DFT results

GGA-PBE run on W₂Mo₂S₅Se₃ (space group Cm, monoclinic), In at the Mo position (next to 5 S and 1 Se), 1/4 substitution finished: theoretical widest gap in the density of states around E_F = 0.415 eV, theoretical energy of the lowest unoccupied state relative to the highest occupied state = 0.000 eV
HSE run on MgZn3O4 (space group P3m1), Ag substituting for Mg, 1 in 4 finished: theoretical widest gap in the density of states around E_F = 1.657 eV, theoretical energy of the lowest unoccupied state relative to the highest occupied state = 0.000 eV, total magnetic moment per cell = 1 μB, maximum local spin moment = 0.286 μB [experiment: Mg0.25Zn0.75O (alloy, wurtzite, P63mc): band gap = 3.8 eV (film, 300 K, optical absorption)]
DFT-LDA run on Sc₅InN₆ (space group P3̄m1, trigonal) finished: theoretical widest gap in the density of states around E_F = 0.208 eV, theoretical energy of the lowest unoccupied state relative to the highest occupied state = 0.208 eV
AM05 run on Hf2Zr3O10 (space group I4/mmm) finished: theoretical widest gap in the density of states around E_F = 3.250 eV, theoretical energy of the lowest unoccupied state relative to the highest occupied state = 3.250 eV
GGA-PBE run on NaLiTaNbO₆ (space group C2, monoclinic), neutral native Na interstitial, 30-atom simulation cell finished: theoretical widest gap in the density of states around E_F = 3.613 eV, theoretical energy of the lowest unoccupied state relative to the highest occupied state = 0.000 eV
r2SCAN+rVV10 run on calcium fluoride (CaF₂) (space group Fm3̄m, cubic) finished: theoretical widest gap in the density of states around E_F = 8.271 eV, theoretical energy of the lowest unoccupied state relative to the highest occupied state = 8.271 eV [experiment: band gap = 12.0 eV (approximate value)]
HSE06@PBE run on Ge₃Si (space group P3m1, trigonal), neutral interstitial O, 32-atom simulation cell finished: theoretical widest gap in the density of states around E_F = 0.738 eV, theoretical energy of the lowest unoccupied state relative to the highest occupied state = 0.738 eV
GGA-PBE run on anatase-type SnO2 (space group I41/amd) finished: theoretical widest gap in the density of states around E_F = 1.545 eV, theoretical energy of the lowest unoccupied state relative to the highest occupied state = 1.545 eV [experiment: SnO2 (phase not stated): band gap = 3.6 eV (macroscopic bulk)]
DFT-LDA run on GaB₄P₅ (space group Cm, monoclinic), Zn at the B position (site 2 of 4), 1/12 substitution finished: theoretical widest gap in the density of states around E_F = 0.527 eV, theoretical energy of the lowest unoccupied state relative to the highest occupied state = 0.000 eV
GGA-PBEsol run on SiGe (space group R3̄m, rhombohedral), neutral Ge-on-Si antisite defect, 64-atom simulation cell finished: theoretical widest gap in the density of states around E_F = 0.305 eV, theoretical energy of the lowest unoccupied state relative to the highest occupied state = 0.305 eV [experiment: Si0.5Ge0.5 (alloy, amorphous): optical gap = 1.45 eV (film, hydrogenated a-Si,Ge:H, about 50 at.% Ge, glow discharge, Tauc plot)]
HSE run on BeTeO4 (space group I-4) finished: theoretical widest gap in the density of states around E_F = 4.643 eV, theoretical energy of the lowest unoccupied state relative to the highest occupied state = 4.643 eV
mBJ run on IGZO (InGaZnO₄) (space group R3m, rhombohedral) finished: theoretical widest gap in the density of states around E_F = 2.869 eV, theoretical energy of the lowest unoccupied state relative to the highest occupied state = 2.869 eV [experiment: InGaZnO4 (R-3m): band gap = 3.5 eV (single crystal)]
GGA-PBEsol run on GeSi3 (space group Pm) finished: theoretical widest gap in the density of states around E_F = 0.379 eV, theoretical energy of the lowest unoccupied state relative to the highest occupied state = 0.379 eV
GGA-PBE run on TiSiC2 (space group P3m1), neutral Si-on-Ti antisite (site 2 of 2), 32-atom cell finished: theoretical widest gap in the density of states around E_F = 1.080 eV, theoretical energy of the lowest unoccupied state relative to the highest occupied state = 1.080 eV
vdW-DF2 run on CdHg₃I₃Br₅ (space group Pmm2, orthorhombic), neutral Cd-on-Hg antisite defect (next to 2 Br and 2 I), 24-atom simulation cell finished: theoretical widest gap in the density of states around E_F = 1.026 eV, theoretical energy of the lowest unoccupied state relative to the highest occupied state = 1.026 eV
vdW-DF-C09 run on 2H-molybdenum disulphide (space group P6₃/mmc, hexagonal), neutral S vacancy, 24-atom simulation cell finished: theoretical widest gap in the density of states around E_F = 0.210 eV, theoretical energy of the lowest unoccupied state relative to the highest occupied state = 0.210 eV
HSE run on hausmannite (trimanganese tetraoxide), Cr at the Mn position (site 1 of 2), 1/12 substitution finished: theoretical widest gap in the density of states around E_F = 1.058 eV, theoretical energy of the lowest unoccupied state relative to the highest occupied state = 0.000 eV, total magnetic moment per cell = 13 μB, maximum local spin moment = 4.419 μB
PBE0 run on germanium-I finished: theoretical widest gap in the density of states around E_F = 0.918 eV, theoretical energy of the lowest unoccupied state relative to the highest occupied state = 0.918 eV
GGA-PBEsol run on BeHgZn2Te4 (space group Pmm2) finished: theoretical widest gap in the density of states around E_F = 0.898 eV, theoretical energy of the lowest unoccupied state relative to the highest occupied state = 0.898 eV
revPBE run on ScInAl₄N₆ (space group Cm, monoclinic) finished: theoretical widest gap in the density of states around E_F = 2.980 eV, theoretical energy of the lowest unoccupied state relative to the highest occupied state = 2.980 eV
DFT-LDA run on molybdenum diselenide (MoSe₂) (space group P6₃/mmc, hexagonal), P at the Se position, -3% equibiaxial strain parallel to (0001), P doping level 6.25% finished: theoretical widest gap in the density of states around E_F = 0.426 eV, theoretical energy of the lowest unoccupied state relative to the highest occupied state = 0.000 eV [experiment: undoped MoSe2 (P63/mmc): band gap = 1.1 eV (indirect)]
GGA-PBE run on In₂SeS (space group P6̄m2, hexagonal), Zn at the In position (next to 1 In and 3 S), 25% Zn substitution finished: theoretical widest gap in the density of states around E_F = 0.478 eV, theoretical energy of the lowest unoccupied state relative to the highest occupied state = 0.000 eV
r²SCAN run on Mo₄SSe₃Te₄ (space group P3m1, trigonal), Sb at the Te position (site 4 of 4), 1/12 substitution (remark: doubtful) finished: theoretical widest gap in the density of states around E_F = 0.346 eV
HSE06@PBE run on InGaO3 (space group R32) finished: theoretical widest gap in the density of states around E_F = 3.273 eV, theoretical energy of the lowest unoccupied state relative to the highest occupied state = 3.273 eV [experiment: InGaO3 (β-Ga2O3 type, C2/m): band gap = 3.3 eV (approximate)]